Formula, Space group, Case, Theory, Remark, Result, experimental value
CsPbI₂Br, Pmmm, starting from the P21/m structure, PBEsol+D3(BJ), -, calculated VBM–CBM gap 2.07 eV, -
Ca₂InTaO₆, I4/m, fixed Sr₂InTaO₆ cell, LAK, doubtful, hole effective mass mh* harmonically averaged over directions 7.409 m_e, -
hexagonal-diamond Ge, -, "under biaxial strain of -3% in the (0001) plane, other dimensions fixed", HSE06 hybrid DFT, -, calculated Eg^dir 0.409 eV, -
MgHf₂Ti, Pmm2, -, GGA-PBE, doubtful: it includes the strain energy of another functional's geometry, formation energy per atom 0.16 eV/atom, -
ScN, P63/mmc, -, MACE-MPA-0 (machine-learned potential), -, volume 13.4 Å3/atom, ScN (Fm-3m): volume = 11.39 Å³/atom (diffraction)
GeSe, -, "ultrathin sheet, strained +3% along both in-plane axes", GGA-PBE, without LO-TO splitting, ω_max(Γ) 235 cm^-1, -
R-phase BiFeO₃, -, -0.75% biaxial strain parallel to (0001), MACE-MPA-0 (machine-learned potential), -, volume 13.0 Å3/atom, "unstrained BiFeO3 (R3c): volume = 12.47 Å³/atom (295 K, diffraction)"
zinc-blende CdSe, F-43m, +1% biaxial strain in the (001) plane, PBEsol0, -, calculated VBM–CBM gap 1.78 eV, "unstrained CdSe (zincblende, F-43m): band gap = 1.67 eV"
BiCo₆InN₂, P4/mmm, -, PET-OMat-S (machine-learned potential), without LO-TO splitting, ω_max(Γ) 539 cm^-1, -
corundum-type Mg₄Ta₂O₉, -, -, HSE06 hybrid DFT, -, calculated Eg^dir 5.896 eV, -
ZnSn₃O₄, P4mm, under 3 GPa, optB88-vdW, -, volume 17.1 Å3/atom, -
Li₂TaNbO₆, R3, +2.4% biaxial strain parallel to (0001), GGA-PBE, -, (0001) out-of-plane strain -1.254 %, -
cubic CsGeBr₃, Pm-3m, -, r2SCAN meta-GGA, -, volume 34.3 Å3/atom, -
La₂MoN₂O₂, P-6m2, under 10 GPa, HSE06+D3(BJ), -, calculated VBM–CBM gap 0.00 eV, -
Ni, Fm-3m, -, GGA-PBE, -, density 8.971 g/cm^3; average distance from each atom to its closest neighbor 2.486 angstrom; unit-cell edge length a 3.516 angstrom; mean distance between the nickel site and the 12 closest atoms 2.486 angstrom, "density = 8.9 g/cm³ (fibre), a = 3.52 Å (fcc, 298 K)"
In₂AlP₃, P3m1, +0.8% uniaxial strain parallel to [0001], GGA-PBE, -, hole effective mass mh* harmonically averaged over directions 0.196 m_e; elastic strain energy 0.505 meV atom⁻¹; uniaxial stress σ (positive in tension) 0.940 GPa, -
WS, P-6m2, -, MS2, -, volume 14.2 Å3/atom, -
WNi₂Al, Fm-3m, -, WC, -, formation energy per atom -0.18 eV/atom, -
Pb₂CGe, P-4m2, -, GGA-PBEsol, -, lowest zone-centre optic mode frequency (negative when imaginary) 39.32 cm^-1, -
GeP, -, ultrathin sheet, GGA-PBEsol, -, calculated Eg^dir 1.763 eV, -
ScAlO₃, R3m, -2% uniaxial strain parallel to [11-20], rev-vdW-DF2, -, volume 10.4 Å3/atom, "unstrained ScAlO3 (Pnma): volume = 9.30 Å³/atom (293 K, diffraction)"
Fe6SnAs, P-6m2, -2% biaxial strain in the (0001) plane, GGA-PBE, -, electronic DOS in a window of about ±0.2 eV centered on the Fermi energy 0.643 states/eV per atom; spin polarisation near the Fermi level -7.52 %; highest spin moment of any atom 2.396 Bohr magnetons; elastic strain energy 8.383 meV atom⁻¹; average of the two in-plane principal stresses (tension taken as positive) -5.192 GPa, -
Al₂PAs, P3m1, +1% uniaxial strain parallel to [0001], PET-OMAD-S (machine-learned potential), -, elastic strain energy 0.867 meV atom⁻¹; uniaxial stress σ (positive in tension) 1.272 GPa, -
AuInNI, R3m, -, r2SCAN+D3(BJ), -, formation energy per atom 0.36 eV/atom, -